DFT results

Crystal; Symmetry; Case; Method; Calculated bandgap energy [eV]; expt.
calcium zinc nitride (CaZn2N2); P-3m1; on the r2SCAN structure; r2SCANh; 1.79; band gap 1.98 eV (trigonal, isostructural to CaMg2N2, ceramic, 10 K, photoluminescence)